Computed values

We ran GGA-PBE on GaAlP2 in P3m1 and found that its density is 3.157 g/cm^3, its mean nearest-neighbor separation is 2.381 Å, its unit-cell parameter a is 3.884 Å, its length of lattice vector c is 19.16 Å and its avg. NN distance at the P site (4 neighbors) is 2.384 Å.
When cadmium(II) chloride in #115 is calculated with PBE+D3(BJ), the density is 3.572 g/cm^3, the mean nearest-neighbor separation is 2.496 Å, the unit-cell parameter a is 4.048 Å, the length of lattice vector c is 5.200 Å and the closest interatomic contact involving cadmium is 2.496 Å. In experiments on CdCl2 (rhombohedral, R-3m), the density is 4.08 g/cm³ (298 K).
When SrPbTa2O6 in Fm-3m is calculated with GGA-PBE, the density is 9.248 g/cm^3, the mean nearest-neighbor separation is 2.205 Å, the unit-cell parameter a is 8.147 Å and the avg. NN distance at the Ta site (6 neighbors) is 2.037 Å.
When LiMoP2O8 in #143 is calculated with GGA-PBE, the density is 2.560 g/cm^3, the mean nearest-neighbor separation is 1.589 Å, the unit-cell parameter a is 5.004 Å, the length of lattice vector c is 8.759 Å and the closest interatomic contact involving molybdenum is 1.943 Å.
When TiSiC2 in #160 is calculated with GGA-PBEsol, the density is 3.568 g/cm^3, the mean nearest-neighbor separation is 1.930 Å, the unit-cell parameter a is 3.173 Å, the length of lattice vector c is 16.00 Å and the avg. NN distance at the Ti site (4 neighbors) is 2.012 Å.
When Zr4ZnPbC2 in #187 is calculated with GGA-PBE, the density is 7.668 g/cm^3, the mean nearest-neighbor separation is 2.502 Å, the unit-cell parameter a is 3.359 Å, the length of lattice vector c is 14.66 Å and the avg. NN distance at the Zr site (3 neighbors) is 2.303 Å.
When Zr3Ta3Ga4 in #38 is calculated with GGA-PBE, the density is 9.942 g/cm^3, the mean nearest-neighbor separation is 2.653 Å, the unit-cell parameter a is 3.540 Å, the lattice parameter b is 10.13 Å, the length of lattice vector c is 10.20 Å and the mean distance between the Ga site and its first-shell neighbors is 2.840 Å.
We ran GGA-PBEsol on ordered Pd2Ge0.25Si0.75 in #6 and found that its density is 9.838 g/cm^3, its mean nearest-neighbor separation is 2.400 Å, its unit-cell parameter a is 6.262 Å, its lattice parameter b is 3.702 Å, its length of lattice vector c is 7.342 Å and its angle between the a and c axes of the conventional cell is 90.18 °.
We ran GGA-PBE on magnesium metasilicate in #72 and found that its density is 2.322 g/cm^3, its mean nearest-neighbor separation is 1.697 Å, its unit-cell parameter a is 9.552 Å, its lattice parameter b is 10.90 Å, its length of lattice vector c is 5.519 Å and its avg. NN distance at the Mg site (4 neighbors) is 1.952 Å. Measurements on MgSiO3 (phase not stated) find a density of 3.19 g/cm³ (monoclinic).
When ordered Mg0.5Hg0.5Se in #186 is calculated with GGA-PBE, the density is 5.513 g/cm^3, the mean nearest-neighbor separation is 2.634 Å, the unit-cell parameter a is 4.346 Å, the length of lattice vector c is 14.10 Å and the avg. NN distance at the Hg site (4 neighbors) is 2.697 Å.
When Cu2GaTlS4 in #82 is calculated with GGA-PBE, the density is 5.217 g/cm^3, the mean nearest-neighbor separation is 2.356 Å, the unit-cell parameter a is 5.514 Å, the length of lattice vector c is 11.08 Å and the avg. NN distance at the Tl site (4 neighbors) is 2.600 Å.
When CoNbO4 in #65 is calculated with GGA-PBEsol, the density is 5.952 g/cm^3, the mean nearest-neighbor separation is 1.907 Å, the unit-cell parameter a is 6.330 Å, the lattice parameter b is 6.404 Å, the length of lattice vector c is 2.971 Å and the avg. NN distance at the Co site (6 neighbors) is 1.896 Å.
We ran GGA-PBEsol on W6CoCu in #200 and found that its density is 17.44 g/cm^3, its mean nearest-neighbor separation is 2.505 Å, its unit-cell parameter a is 4.886 Å and its avg. NN distance at the W site (14 neighbors) is 2.839 Å.
We ran PBE+D3(BJ) on low-temperature germanium(IV) sulfide in #43 and found that its density is 3.018 g/cm^3, its mean nearest-neighbor separation is 2.234 Å, its unit-cell parameter a is 11.78 Å, its lattice parameter b is 22.50 Å, its length of lattice vector c is 6.815 Å and its closest interatomic contact involving germanium is 2.228 Å. As measured, it has a density of 3.01 g/cm³ (orthorhombic, 298 K) and a = 11.66, b = 22.34, c = 6.86 Å (diffraction, on the paper's own axes).
When BaSbCl in #9 is calculated with GGA-PBE, the density is 4.280 g/cm^3 and the angle between the a and c axes of the conventional cell is 118.6 °.
We ran r2SCAN+rVV10 on ordered NiAsS1.5Se1.5 in #146 and found that its density is 5.067 g/cm^3, its mean nearest-neighbor separation is 2.334 Å, its unit-cell parameter a is 6.084 Å, its length of lattice vector c is 18.41 Å and its avg. NN distance at the As site (4 neighbors) is 2.419 Å.